At the GGA-PBEsol level, tetragonal PtMo2Ta (P42/mmc) shows a D(E) averaged from about 0.2 eV below to about 0.2 eV above E_F of 1.128 states/eV per atom, a G_Hill of 98.17 GPa, a modulus of elasticity (Hill average) of 262.8 GPa, an elastic tensor component C11 of 519.4 GPa, an elastic tensor component C12 of 161.5 GPa and an elastic tensor component C13 of 149.9 GPa.

According to GGA-PBEsol, AlB2-type VB2 (P6/mmm) has a D(E) averaged from about 0.2 eV below to about 0.2 eV above E_F of 0.391 states/eV per atom, a mean Fermi speed of 5.073 10⁵ m/s, a G_Hill of 256.2 GPa, a modulus of elasticity (Hill average) of 598.0 GPa, an elastic tensor component C11 of 711.0 GPa and an elastic tensor component C12 of 124.6 GPa. As measured, VB2 (P6/mmm) has a Young's modulus of 510 GPa.

According to GGA-PBE, fluorite-type Sn2Pt has a D(E) averaged from about 0.2 eV below to about 0.2 eV above E_F of 0.355 states/eV per atom and a mean Fermi speed of 9.097 10⁵ m/s.

At the r²SCAN level, CsCl-type RuZr shows a D(E) averaged from about 0.2 eV below to about 0.2 eV above E_F of 0.258 states/eV per atom and a mean Fermi speed of 7.448 10⁵ m/s.

According to r²SCAN, cubic ReO3 (+2.4% equibiaxial strain in (001)) (remark: doubtful) has a D(E) averaged from about 0.2 eV below to about 0.2 eV above E_F of 0.226 states/eV per atom.

At the DFT-LDA level, NiAs-type TiAs (P63/mmc) shows a D(E) averaged from about 0.2 eV below to about 0.2 eV above E_F of 0.805 states/eV per atom.

At the WC level, hcp Mg (P63/mmc) (at 1 GPa) (remark: doubtful) shows a D(E) averaged from about 0.2 eV below to about 0.2 eV above E_F of 0.367 states/eV per atom.

According to r²SCAN, CsCl-type RuV has a D(E) averaged from about 0.2 eV below to about 0.2 eV above E_F of 1.488 states/eV per atom, a mean Fermi speed of 3.235 10⁵ m/s, a direction-averaged Drude plasma frequency of 6.081 eV and an orientationally averaged ρλ figure of merit of 5.105 10⁻¹⁶ Ω m².

At the r2SCAN+rVV10 level, perovskite AlTi3C (-2.25% equibiaxial strain in (001)) shows a D(E) averaged from about 0.2 eV below to about 0.2 eV above E_F of 0.571 states/eV per atom, a ΔE vs. the undeformed cell of 18.79 meV/atom and an average in-plane stress (σ_xx + σ_yy)/2 (tensile > 0) of -9.645 GPa.

According to GGA-PBE, HfGeN2 (P-6m2) (remark: doubtful) has a D(E) averaged from about 0.2 eV below to about 0.2 eV above E_F of 0.213 states/eV per atom and a mean Fermi speed of 2.211 10⁵ m/s.

According to r²SCAN, cubic AlMoWCu (F-43m) has a D(E) averaged from about 0.2 eV below to about 0.2 eV above E_F of 0.488 states/eV per atom, a mean Fermi speed of 5.606 10⁵ m/s, a G_Hill of 52.56 GPa, a modulus of elasticity (Hill average) of 145.3 GPa, an elastic tensor component C11 of 228.7 GPa and an elastic tensor component C12 of 194.6 GPa.

According to GGA-PBEsol, δ′-NbN (P63/mmc) (-1.2% equibiaxial strain in (0001)) has a D(E) averaged from about 0.2 eV below to about 0.2 eV above E_F of 0.188 states/eV per atom, a mean Fermi speed of 4.669 10⁵ m/s, a direction-averaged Drude plasma frequency of 3.348 eV, a basal-plane Drude plasma energy ħω_p of 3.142 eV, a Drude plasma frequency for light polarized along c of 3.727 eV and an orientationally averaged ρλ figure of merit of 21.98 10⁻¹⁶ Ω m². Experiment gives NbN (Fm-3m) a plasma energy of 7.17 eV (film, 295 K, Drude-Lorentz fit to published optical spectra) and a plasma energy of 10.6 eV (film, ellipsometry).

According to r²SCAN, cubic AlCu2Pt (Fm-3m) (using the ZrCu2Al cell parameters) has a D(E) averaged from about 0.2 eV below to about 0.2 eV above E_F of 0.336 states/eV per atom, a mean Fermi speed of 10.17 10⁵ m/s, an elastic tensor component C11 of 71.64 GPa, an elastic tensor component C12 of 97.66 GPa and an elastic tensor component C44 of 55.07 GPa.

At the GGA-PBEsol level, tetragonal Ti2HfN3 (I4/mmm) shows a D(E) averaged from about 0.2 eV below to about 0.2 eV above E_F of 0.353 states/eV per atom, a G_Hill of 181.8 GPa, a modulus of elasticity (Hill average) of 449.0 GPa, an elastic tensor component C11 of 536.5 GPa, an elastic tensor component C12 of 219.5 GPa and an elastic tensor component C13 of 114.2 GPa.

According to r²SCAN, Zr2TaHfN4 (P-6m2) (on the lattice of Zr2TaNbN4) has a D(E) averaged from about 0.2 eV below to about 0.2 eV above E_F of 0.353 states/eV per atom.

According to r²SCAN, NiAs-type CuSn (P63/mmc) has a D(E) averaged from about 0.2 eV below to about 0.2 eV above E_F of 0.299 states/eV per atom, a mean Fermi speed of 11.72 10⁵ m/s, a direction-averaged Drude plasma frequency of 8.250 eV, a basal-plane Drude plasma energy ħω_p of 8.569 eV, a Drude plasma frequency for light polarized along c of 7.571 eV and an orientationally averaged ρλ figure of merit of 9.215 10⁻¹⁶ Ω m².

According to GGA-PBEsol, HfZrCO (P3m1) has a D(E) averaged from about 0.2 eV below to about 0.2 eV above E_F of 0.241 states/eV per atom, a mean Fermi speed of 4.205 10⁵ m/s, a G_Hill of 129.7 GPa, a modulus of elasticity (Hill average) of 324.8 GPa, an elastic tensor component C11 of 440.3 GPa and an elastic tensor component C12 of 116.7 GPa.

According to PW91, In (I4/mmm) has a D(E) averaged from about 0.2 eV below to about 0.2 eV above E_F of 0.464 states/eV per atom, a mean Fermi speed of 14.31 10⁵ m/s, a direction-averaged Drude plasma frequency of 9.958 eV, a basal-plane Drude plasma energy ħω_p of 10.02 eV, a Drude plasma frequency for light polarized along c of 9.827 eV and an orientationally averaged ρλ figure of merit of 7.660 10⁻¹⁶ Ω m². Experiment gives it a plasma energy of 10.9 eV (unrestricted Drude plus two-Lorentz fit).

At the GGA-PBEsol level, CrB-type CaSi (Cmcm) (+1.6% biaxial strain in the (001) plane, other dimensions held) shows a D(E) averaged from about 0.2 eV below to about 0.2 eV above E_F of 0.471 states/eV per atom, a mean Fermi speed of 3.743 10⁵ m/s, a direction-averaged Drude plasma frequency of 3.002 eV, an orientationally averaged ρλ figure of merit of 24.80 10⁻¹⁶ Ω m², a ΔE vs. the undeformed cell of 4.678 meV/atom and an average in-plane stress (σ_xx + σ_yy)/2 (tensile > 0) of 1.965 GPa.

At the TPSS level, YB6 (Pm-3m) shows a D(E) averaged from about 0.2 eV below to about 0.2 eV above E_F of 0.121 states/eV per atom.

At the GGA-PBE level, rhombohedral ordered W0.625Mo0.375 (R32) shows a D(E) averaged from about 0.2 eV below to about 0.2 eV above E_F of 0.466 states/eV per atom.

According to DFT-LDA, tetragonal AuHf2 (I4/mmm) has a D(E) averaged from about 0.2 eV below to about 0.2 eV above E_F of 0.372 states/eV per atom and a mean Fermi speed of 4.911 10⁵ m/s.

According to GGA-PBE, trigonal TaMo2C2N (P-3m1) (using the Hf2TaC2N cell parameters) has a D(E) averaged from about 0.2 eV below to about 0.2 eV above E_F of 0.595 states/eV per atom.

According to GGA-PBEsol, CaC2-type YC2 has a D(E) averaged from about 0.2 eV below to about 0.2 eV above E_F of 0.254 states/eV per atom, a mean Fermi speed of 9.397 10⁵ m/s, a direction-averaged Drude plasma frequency of 7.038 eV, a basal-plane Drude plasma energy ħω_p of 6.566 eV, a Drude plasma frequency for light polarized along c of 7.898 eV and an orientationally averaged ρλ figure of merit of 10.29 10⁻¹⁶ Ω m².